[DFT-LDA] Sc2Hf4Pd16Si7 (P4/mmm, tetragonal): bulk modulus = 203 GPa
[r²SCAN] Y9Hf10N20 (P-3m1, trigonal): formation energy per atom = -1.92 eV atom⁻¹
[r2SCAN+rVV10] BaHgSe2 (Cmc2_1, orthorhombic): formation energy per atom = -1.34 eV atom⁻¹
[r²SCAN] CaMgAl2Si2N6 (Pc): G = 108 GPa, elastic modulus = 272 GPa
[BEEF-vdW against the same mixture relaxed again] Mg2Ni3Pt (P63/mmc), compare: mixture: BEEF-vdW energy relative to the mixture of competing phases = 32 meV/atom
[an estimate of Ce³⁺'s light (r2SCAN+U ΔSCF and a learned potential's force constants)] Y3AlO6 (Cmc2_1, orthorhombic): estimated ΔE_Stokes(Ce³⁺) = 0.37 eV, estimated bandwidth of each component of the Ce³⁺ emission doublet at room temperature = 256 meV
[r²SCAN] KNb4Si8N16 (P-6m2): V/N = 12.6 Å^3/atom
[HSE] CsGaTiO4 (Pna2_1, orthorhombic): formation energy per atom = -2.52 eV atom⁻¹
[HSE] Mn4GaSe4S4 (F-43m, cubic): calculated bandgap energy = 0.00 eV
[r²SCAN] (041) TaBe surface (Cmcm, orthorhombic): E_surf = 3.17 J/m2
[r²SCAN] LaNiSnH2 (P6_3/mmc, hexagonal): mass per unit volume = 7.14 g/cm³, energy relative to competing phases = -25 meV/atom, cohesive energy = 3.94 eV atom⁻¹, DOS at EF = 0.33 per eV per atom
[r²SCAN] Fe3CoGa (Cm, monoclinic): bulk modulus = 165 GPa
[G0W0@r2SCAN] W2Se3S (R3m), start: r²SCAN: smallest direct energy gap from single-shot GW with r²SCAN orbitals and eigenvalues = 1.97 eV, minimum direct gap minus fundamental gap from G0W0 on top of r2SCAN = 0.28 eV
[r²SCAN] ZrO2 (P21/m): G = 56 GPa, elastic modulus = 142 GPa [experimental value: ZrO2 (baddeleyite, P21/c): shear modulus 97 GPa; ZrO2 (phase not stated): Young's modulus 205 GPa (298 K)]
[r2SCAN+U] (001) Sr2CuO3 surface (Immm, orthorhombic): VBM depth below vacuum = 3.09 eV
[r²SCAN] NaHoP4O12 (P2_1/c, monoclinic) (remark: 4f moments left out): magnetic moment = 0.00 Bohr magnetons per atom
[r²SCAN] MnAuHg (P4/nmm, tetragonal): mass per unit volume = 13.56 g/cm³, energy relative to competing phases = 117 meV/atom, cohesive energy = 2.47 eV atom⁻¹, DOS at EF = 0.25 per eV per atom
[r2SCAN+rVV10] Ir3Pt7Ge2 (P3m1, trigonal): V/N = 14.8 Å^3/atom
[r²SCAN] SnAs2O7 (C2, monoclinic), neutral oxygen monovacancy (VO): total magnetic moment change ΔM upon vacancy formation = 0.00 Bohr magnetons
[r²SCAN] MgCd2ZnO4 (Imma, orthorhombic): mass per unit volume = 6.98 g/cm³, energy relative to competing phases = 77 meV/atom, cohesive energy = 3.79 eV atom⁻¹
[r²SCAN] Ca3Mo2O7 (Cmc2_1, orthorhombic): bulk modulus = 157 GPa
[r²SCAN] HfZrN2Cl2 (R3m): formation energy per atom = -2.13 eV atom⁻¹
[HSE] GdTaO4 (P2_1/c, monoclinic): calculated smallest valence-to-conduction band separation at the same k-point = 5.44 eV
[r²SCAN] Ni3Ir2Zn4GeSb (P3m1): mass per unit volume = 10.68 g/cm³, energy relative to competing phases = 102 meV/atom, cohesive energy = 3.88 eV atom⁻¹, DOS at EF = 0.38 per eV per atom
[r²SCAN] Sr3LuInO6 (R-3c, rhombohedral): mass per unit volume = 6.54 g/cm³, energy relative to competing phases = 36 meV/atom, cohesive energy = 5.57 eV atom⁻¹
[r2SCANh] RbCrTe2 (R-3m, rhombohedral): calculated smallest valence-to-conduction band separation at the same k-point = 1.44 eV, calculated band gap including spin-orbit coupling = 0.60 eV, mass per unit volume = 5.23 g/cm³, energy relative to competing phases = -23 meV/atom
[r²SCAN] WNi5Cu3 (Pmmn, orthorhombic): magnetic moment = 0.00 Bohr magnetons per atom
[HSE] Zn5Al18O32 (Cmm2): calculated bandgap energy = 5.73 eV
[a learned potential, on a structure that the potential relaxed and DFT didn't] RhPdCdBi (Cmcm, orthorhombic): volume of the MLFF-optimized structure without DFT optimization = 18.07 Å^3/atom, energy of formation ΔEf from a machine-learned interatomic potential at the geometry optimized with that potential rather than DFT = -0.245 eV atom⁻¹, ΔE_MLIP vs. competing phases (MLIP-relaxed, not DFT-relaxed) = 91 meV/atom
[r2SCAN+rVV10] RbAgHfTe3 (Cmcm, orthorhombic): V/N = 31.1 Å^3/atom [experimental value: RbAgHfTe3 (P21/m): volume 31.51 Å³/atom (diffraction)]
[r²SCAN] Mn3Fe2Ge2Si (Cm, monoclinic): magnetic moment = 0.00 Bohr magnetons per atom
[r²SCAN] Ca4As2Se (R-3m, rhombohedral), neutral selenium monovacancy (VSe): total magnetic moment change ΔM upon vacancy formation = 0.00 Bohr magnetons